Simulation summary

At the PET-OMat-S (machine-learned potential) level, the (010) surface of FeB-type HfSi (Pnma) (5.6 Å film) shows an E_surf of 1.78 J/m2.

According to WC, a (100)-oriented FeCoB2 surface (Pmn21) (9.0 Å film) has an electronic density of states near the Fermi level (within about 0.2 eV) of 0.618 states/eV per atom, a spin polarization P close to the Fermi level of -47.41 % and a highest spin moment of any atom of 2.237 μ_B.

At the PET-OMat-S (machine-learned potential) level, Be2Zn4TeS2Se3 (Cm) shows a transverse elastic wave velocity in the polycrystal of 2.640 km s⁻¹ and a ΘD (elastic) of 316.1 K.

According to r2SCAN, a sheet of Sb2AsPO8 has an electron effective mass m* of 1.01 m_e.

At the PBE level, an atomically thin sheet of In4ICl3 shows an a-axis lattice constant of 4.646 Å, a nearest-neighbor distance averaged over all atoms of 2.920 Å, a thickness d from the bottommost to the topmost atom of 3.483 Å, an average distance from I to its 5 nearest neighbors of 3.273 Å and an average distance from Cl to its 5 nearest neighbors of 3.223 Å.

At the PBEsol level, a (010)-oriented Pd5PtGe3 surface (Amm2) (17.3 Å film) shows an E_surf of 1.53 J/m2.

At the LDA level, a neutral K-site vacancy (VK) in K2SnO3 (Pnma) (24-atom cell, from the pure elements) shows a formation energy of 4.64 eV.

According to r²SCAN+rVV10, a C-on-N substitution (CN) (next to 4 Hf and 2 Zr) in HfZr2N3 (I4/mmm) (16.7% C) has an electronic density of states near the Fermi level (within about 0.4 eV) of 0.278 states/eV per atom.

According to LAK, rock-salt PbTe has a calculated E_gap of 1.18 eV. Measurements on it find a band gap of 0.19 eV (rock salt, 4 K, earlier experiment).

According to PBE, Cs2InBiBrCl5 (I4mm) has an electron effective mass m* of 0.29 m_e.

At the SevenNet-l3i5 (machine-learned potential) level, a Cr-on-W substitution (CrW) (site 1 of 2) in WSiC2 (P3m1) (1 in 8) shows a ΔE_sub of 0.42 eV.

At the PBEsol level, thortveitite-type In2Ge2O7 (C2/m) shows a ΔHf of -1.67 eV/atom.

At the PBE+D3(BJ) level, ZrTiSe2Te2 (Pm) shows a volume of 24.7 Å3/atom.

At the r2SCAN level, a (101)-oriented Ni2TlS2 surface (I4/mmm) (10.7 Å film) shows a nearest-neighbor distance averaged over all atoms of 2.341 Å, a z_max − z_min of the slab's atomic positions of 9.931 Å and a minimum distance between any two atoms of 2.095 Å.

At the PBE level, a neutral Sc-site vacancy (VSc) in Sc2O2S (P63/mmc) (30-atom cell) shows a highest spin moment of any atom of 0.195 μ_B.

According to PBE, a (100)-oriented CaGa3Si surface (I4mm) (4.5 Å film) has an E_surf of 0.59 J/m2.

At the AM05 level, the (11-20) surface of In3Al2P5 (R3m) (8.2 Å film) (remark: doubtful: it includes the strain energy of another functional's geometry) shows an E_surf of 0.69 J/m2.

According to revPBE, a (11-20)-oriented Mg2Zn2S3Se surface (P3m1) (9.8 Å film) has an electron affinity (EA) of 3.16 eV.

According to PBEsol, a (0001)-oriented β-Sn3N4 surface (3.4 Å film) has an E_surf of 0.91 J/m2.

According to PET-OMat-S (machine-learned potential), TaNb2CN2 (Immm) has a volume of 11.2 Å3/atom.

According to PBE, a (11-20)-oriented TaNbAsP surface (P3m1) (8.4 Å film) has a nearest-neighbor distance averaged over all atoms of 2.517 Å, a z_max − z_min of the slab's atomic positions of 7.216 Å and a minimum distance between any two atoms of 2.447 Å.

According to PBE, the (001) surface of orthorhombic PtSi (Pnma) (14.9 Å film) has a nearest-neighbor distance averaged over all atoms of 2.425 Å, a z_max − z_min of the slab's atomic positions of 13.98 Å and a minimum distance between any two atoms of 2.377 Å.

According to MACE-MPA-0 (machine-learned potential), SnPtSe4 (C2/m) (remark: doubtful: it includes the strain energy of another functional's geometry) has a ΔHf of -0.33 eV/atom.

At the r2SCAN level, Ba5SrGaBiO2 (Pmm2) shows a volume of 31.5 Å3/atom.

At the PBE+D3(BJ) level, an atomically thin sheet of W2Se3Te (C2/m) (1 layer) (remark: doubtful) shows an electron effective mass m* of 0.51 m_e.

At the r2SCAN level, neutral interstitial Sn (Sn_i) in SnGe (F-43m) (32-atom cell, Sn-rich) shows a formation energy of 3.72 eV.

According to PBE+D3(BJ), a sheet of alpha-SnO (P4/nmm) (4 layers) has a cleavage energy of 0.59 J/m2.

According to HSE06@PBE, an atomically thin sheet of berndtite (SnS2) (P-3m1) (2 layers) has a calculated smallest valence-to-conduction band gap at the same k-point of 2.556 eV. Experimentally, bulk SnS2 (CdI2 type, P-3m1) has a smallest direct gap of 2.88 eV (single crystal, forbidden direct transitions, optical absorption).

According to PET-MAD-S 1.6+D3(BJ) (machine-learned potential), In3P2As (Imm2) has a volume of 26.2 Å3/atom.

At the PBE level, the neutral O interstitial (O_i) in hexagonal close-packed Ni (36-atom cell) (remark: doubtful) shows a net spin magnetisation per cell of 23.83 μ_B.

At the r2SCAN level, TaNb4N5 (P-6m2) shows an electronic density of states near the Fermi level (within about 0.4 eV) of 0.113 states/eV per atom.

At the PET-MAD-S 1.6 (machine-learned potential) level, Cd2Al4Se3S5 (Cm) shows a GH of 32.54 GPa, a Hill-averaged Young's modulus of 86.21 GPa, a maximum zone-centre phonon frequency ω_max of the modelled cell of 409.5 cm-1, an alloy formation enthalpy from the I41/amd parent compounds CdAl2S4 and CdAl2Se4 of 12.54 meV atom⁻¹, a ν_VRH of 0.325 and a longitudinal sound velocity vl (polycrystalline) of 5.474 km s⁻¹.